Calculated properties

Crystal, Space group, Case, measured, Theory, Remark, Calculated direct band gap [eV]
ordered Si₀.₅Ge₀.₅, R3̄m, -, -, GW (G₀W₀@PBE), -, 1.218
Al2InGaS6, R3, -, -, HSE06@PBE, -, 2.960
LaYO3, P3m1, +2% biaxial strain in the (0001) plane, -, GW (G₀W₀@PBE), -, 5.896
Cd2SeTe, P3m1, -1% uniaxial strain along [1-100], -, HSE, -, 0.758
O₈SiSnZr₂, I4̄m2, -, -, HSE06@PBE, -, 5.185
HfLi₅P₃, C2/c, "(001) biaxial strain, ε = -1.6%", -, PBE0@PBE, -, 2.627
ordered Ga₀.₅Al₀.₅N, P3m1, "(0001) plane strained biaxially by +3%, remaining dimensions unchanged", -, HSE06@PBE, -, 3.338
NbO₄Y, P2₁/c, -, NbO4Y (C2/c): optical gap 4.4 eV (luminescence excitation spectrum), GGA-PBEsol, -, 2.092
GaN₅Sc₃Y, I4mm, cell parameters taken from YSc₃InN₅, -, AM05, -, 0.222
B₃GaN₄, C2/m, -, -, r²SCAN, -, 2.264
YAl2N3, Cmc21, +1% uniaxial strain along [010], -, HSE06@PBE, -, 3.741
GeMgN₂, R3̄m, "(0001) plane strained biaxially by +2%, remaining dimensions unchanged", "GeMgN2 (Pna21): band gap 4.28 eV (film, optical transmittance)", GGA-PBE, -, 2.507
K2GeF6, P-3m1, -, -, HSE03, -, 8.418
Ge3Si5, Amm2, -2.4% uniaxial strain along [010], -, HSE06@PBE, -, 0.922
PbSnO2, P4mm, +1% uniaxial strain along [001], -, HSE06@PBE, -, 2.434
Cu₂InO₄Sc, C2/m, "(001) biaxial strain, ε = -3%", -, B3LYP, -, 3.469
SnS, Pnma, +3% biaxial strain in the (100) plane, "unstrained SnS (alpha-SnS, orthorhombic Pnma): smallest direct gap 1.3 eV (single crystal, 300 K, spectroscopic ellipsometry)", GLLB-SC, -, 1.603
GaB4P5, Cm, -1.2% biaxial strain in the (001) plane, -, LAK, -, 1.053
NaLaHfTiO6, F-43m, -, -, HSE, -, 3.901
GeO₈Si₂Zr, P2/m, "(100) biaxial strain, ε = +1%", -, LDA, -, 1.268
Al4TeSe2S, P3m1, +0.75% shear strain between [1-100] and [11-20], -, HSE, -, 2.105
Cs₂I₆Zr, Fm3̄m, "(001) biaxial strain, ε = +0.8%", -, PBE0@PBE, -, 3.684
6H-CSi, P6₃mc, -, "CSi (cubic, F-43m): smallest direct gap 6.0 eV (300 K)", PBE0, -, 4.883
spinel CdIn₂O₄, -, -, -, GGA-PBEsol, -, 0.895
ordered GaTe₀.₅Se₀.₅, P6̄m2, P = 2 GPa, "GaTe0.5Se0.5 (alloy, monoclinic, C2/m): band gap 1.8 eV (nanostructure, photoluminescence)", PBE+D3(BJ), doubtful: the gap is so narrow that the bands may be crossed or inverted, 0.123
half-Heusler TiCoSb, F-43m, at 4 GPa, -, r²SCAN, -, 1.994
ordered Mg₀.₅Zn₀.₅Se, P3m1, "(0001) biaxial strain, ε = +1.6%", -, r²SCAN, -, 2.122
NaLiCu2Se2, P4mm, +3% uniaxial strain along [001], -, HSE, -, 1.474
ordered Hg₀.₅Cd₀.₅Se, P3m1, -, -, HSE, -, 0.642
MoSSe, P6̄m2, -1.6% [11̄00] uniaxial strain, -, GW (G₀W₀@PBEsol), -, 1.470
KO₆Ti₂Y, I4̄2m, cell parameters taken from KYSn₂O₆, -, GGA-PBEsol, -, 1.806
Pt₂S₂Se₄Ti, -, "nanosheet, +2% uniaxial strain along the shortest lattice vector", -, GGA-PBE, -, 0.831